DFT results

Calculations on the Ag_Fe defect in CdI2-type Br2Fe (11.1% Ag-doped) with vdW-DF yield a net spin magnetization integrated over the cell of 33 μB and a maximum site-projected spin moment of 3.535 μB.
Calculations on the neutral V_Ga defect (site 1 of 4) in barium gallium selenide BaGa4Se7 (Pc) (24-atom cell, μi = μi(pure element)) with PBEsol+D3 (remark: doubtful: it includes the strain energy of another functional's geometry) yield a formation enthalpy of 3.19 eV.
With LDA, we obtain for AsK4Mg4Sb3 (I4mm) a me* of 0.14 m_e.
With PET-MAD-S 1.6 (machine-learned potential), we obtain for YGa3Sc6N10 (Pm) a ΔHf of -1.52 eV/atom.
Calculations on a two-dimensional structure of HSi3 (Br-terminated in place of the outermost H) with HSE06@PBE yield a theoretical direct band gap of 1.941 eV.
Calculations on the indium gallium nitride InGa2N3 (Cm) with PBE yield a cell volume per atom of 13.1 A^3/atom.
With LDA, we obtain for the (001) surface of molybdenum chromium silicide MoCr2Si6 (C222) (thickness t = 6.4 Å) (remark: doubtful) a WF of 4.61 eV.
With PBE, we obtain for the scandium aluminum gallium arsenide ScAl2Ga3As6 (P31m) a me* of 0.07 m_e.
When bulk InTe (tetragonal TlSe-type, I4/mcm) is measured, the band gap is 0.4 eV (77 K, scanning tunnelling spectroscopy). With LDA, we obtain for an InTe-I(100) slab (thickness t = 12.9 Å) a theoretical direct band gap of 0.347 eV.
Calculations on HfWVIrO8 (Pmmm) with LDA yield a N(E) within ~0.4 eV of EF of 0.477 states/eV per atom, an electron spin polarization in an energy window around EF of 30.57 % and a maximum site-projected spin moment of 1.306 μB.
Calculations on Ge4STe3 (Pm) with r2SCAN+rVV10 (remark: doubtful: the gap is so narrow that the bands may be inverted) yield a me* of 0.22 m_e.
Calculations on intermetallic HfTi2 (C2/m) with PBE (remark: doubtful: it includes the strain energy of another functional's geometry) yield a ΔHf of 0.08 eV/atom.